Simulation summary

CaRhNiSi₂ in I-4m2 by HSE06 => formation energy -0.83 eV atom⁻¹
Ga₄N₂PAs in I-42m by PBEsol => lowest optical-branch frequency at the BZ center (negative for an imaginary mode) 111.2 1/cm
SrTiO₃ in Imma by PBEsol => V/N 11.8 Å^3/atom; vs expt.: SrTiO3 (Pm-3m): volume = 11.91 Å³/atom (diffraction)
Ba2SnSbO6 in Fm-3m by MACE-MPA-0 (machine-learned potential) => G_VRH 78.27 GPa, VRH-averaged elastic modulus E 191.9 GPa, second-order elastic constant C11 223.5 GPa, second-order elastic constant C12 63.49 GPa, second-order elastic constant C44 77.13 GPa, polycrystalline Poisson's ratio ν (Hill average) 0.226